DFT results

HSEsol run on ordered Si0.5Ge0.5O2 [I-4, tetragonal], sheared by +3.6% between the [100] and [001] axes (remark: doubtful) finished: directionally averaged hole effective mass (harmonic mean) = 5.602 m_e
HSE06 run on Mg7S5SeTe [R3m, rhombohedral] finished: theoretical smallest valence-to-conduction band gap at the same k-point = 2.220 eV
LAK run on AgC2N3 [Cmcm, orthorhombic], under uniaxial strain of +2% in the [001] direction, other dimensions fixed (remark: doubtful) finished: directionally averaged hole effective mass (harmonic mean) = 1.180 m_e
PBEsol run on Ag3InGa2Se6 [C2/m, monoclinic] finished: ΔH_f = -0.30 eV/atom
B3LYP run on B3AlAs4 [Amm2] finished: theoretical smallest valence-to-conduction band gap at the same k-point = 2.064 eV
PBEsol run on chalcopyrite CuAlSe2 [I-42d, tetragonal] finished: directionally averaged hole effective mass (harmonic mean) = 0.320 m_e
PBEsol+DMFT run on CrI3 [Pm-3m] finished: maximum long-time d-shell magnetic moment in the paramagnetic phase = 4.907 μB, largest unscreened (instantaneous) d-shell local moment = 4.917 μB
MACE-MPA-0 (machine-learned potential) run on AgInSe2 [R-3m, rhombohedral] finished: average volume per atom = 23.1 Å³/atom [measured: AgInSe2 (I-42d): volume = 27.27 Å³/atom (diffraction)]
HSE06 run on B7N4P3 [I-4m2, tetragonal] finished: lattice parameter a = 2.835 angstrom, cell length c = 27.98 angstrom, ρ_calc = 3.316 g/cm3, average distance from each atom to its closest neighbor = 1.722 angstrom, shortest B nearest-neighbour distance = 1.650 angstrom, longest B–neighbour distance in the first coordination sphere = 1.848 angstrom
PBEsol run on SnAg2SbBi2 [Cm, monoclinic] finished: density of states within about 0.2 eV of the Fermi energy = 0.368 states/eV per atom
rev-vdW-DF2 run on RbMnSb [P4/nmm, tetragonal] finished: average volume per atom = 30.1 Å³/atom [measured: volume = 31.60 Å³/atom (diffraction)]
LDA (VWN) run on URuGa5 [P4/mmm, tetragonal] (remark: not the ground state) finished: density of states within about 0.2 eV of the Fermi energy = 0.898 states/eV per atom, degree of spin polarisation around E_F = 1.97 %, highest spin magnetic moment among all atomic sites = 1.171 μB